1. Al3 Ga1 O6 (space group R3, No. 146), neutral H interstitial, 40-atom cell: GGA-PBEsol computed max. energy gap near E_F 4.238 eV, computed electronic gap between occupied and empty levels 0.000 eV [experiment: Al3 Ga1 O6 (alloy, R-3c): band gap = 7.88 eV (film, XPS energy-loss onset)]